Computed values

WMoO₆ (space group P2₁/c, No. 14), without spin polarization by DFT-r2SCAN → volume 13 Å³/atom
AcNiGe3 (space group I4mm) by phonons alone in r2SCAN, at 300 K → mean free path of electrons at 300 K in r2SCAN 14.3 nm
Ba₃C₄N₂ (space group P2₁/c, No. 14) by DFT-r2SCAN → net magnetic moment 0.0 μB/atom
Hg₃V₂O₆ (space group P1̄, No. 2) by DFT-r2SCAN → electronic permittivity by r2SCAN 8.29
SrCaPbZr₃O₉ (space group Pnma, No. 62) by DFT-HSE06 → calculated least direct gap 4.69 eV
WSi₁₂P₆ (space group R3̄, No. 148) by DFT-r2SCAN → bulk modulus 74 GPa
Ba₄Bi₂Cd₂O₁₀(O₂) (space group P1, No. 1), (010) face by DFT-r2SCAN (remark: may be polar) → surface energy 0.8 J/m2
BeThN₂ (space group R3̄m, No. 166) by DFT-HSE06 → calculated band gap 3.4 eV
KBa2CrMo2O9 (space group P-3m1) by DFT-r2SCAN → volume 13 Å³/atom
LaYZnGaGeAsO₂ (space group R3m, No. 160) by r2SCAN+rVV10 → formation energy -1.9 eV/atom
β-Ca2SiO4 (space group P21/c) by DFT-r2SCAN → bulk modulus 109 GPa; vs expt.: bulk modulus = 103 GPa (powder)
MgZnS₂ (space group P4̄m2, No. 115), temperature: 300 by Boltzmann equation in PET-MAD, on a structure that the potential relaxed and DFT didn't → share of the lattice thermal conductivity that is tunnelling between modes at 300 K by the Boltzmann equation in a learned potential 0.33 %, share of the heat-carrying phonons' scattering that is by four-phonon collisions at 300 K by the Boltzmann equation in a learned potential 8.6 %, free path beyond which half of the heat is carried at 300 K by the Boltzmann equation in a learned potential 108.7 nm, lattice thermal conductivity along a at 300 K by the Boltzmann equation in a learned potential 22.50 W/(m K), lattice thermal conductivity along b at 300 K by the Boltzmann equation in a learned potential 22.50 W/(m K), lattice thermal conductivity along c at 300 K by the Boltzmann equation in a learned potential 17.09 W/(m K)
MgNi₂Cd (space group Fm3̄m, No. 225) by a learned potential, quasi-harmonic to first order, on a structure that the potential relaxed and DFT didn't → mean linear thermal expansion at 300 K by a learned potential 16.0 10⁻⁶/K, mean linear thermal expansion from 300 to 1000 K by a learned potential 16.7 10⁻⁶/K, mean Grüneisen parameter at 300 K by a learned potential 1.88, thermal pressure coefficient at 300 K by a learned potential 5.11 MPa/K, thermal expansion along a at 300 K by a learned potential 16.0 10⁻⁶/K, thermal expansion along b at 300 K by a learned potential 16.0 10⁻⁶/K
AgCuZn2Au2Si2Te8 (space group P-4) by DFT-HSE06 → calculated band gap 1.1 eV
WO2F (space group C2/c) by Boltzmann equation in r2SCAN+U (remark: without scattering by spins) → ratio of the best direction's lattice thermal conductivity to the worst's at 300 K by the Boltzmann equation in r2SCAN+U 1.27, lattice thermal conductivity in its worst direction at 300 K by the Boltzmann equation in r2SCAN+U 10.12 W/(m K), mean lattice thermal conductivity in r2SCAN+U at 300 K 11.9 W/(m K)
Li₃In₂AlTe₆ (space group I4̄2d, No. 122) by DFT-r2SCAN → density 4.47 g/cm³, energy above competing phases 0 meV/atom, cohesive energy 3.04 eV/atom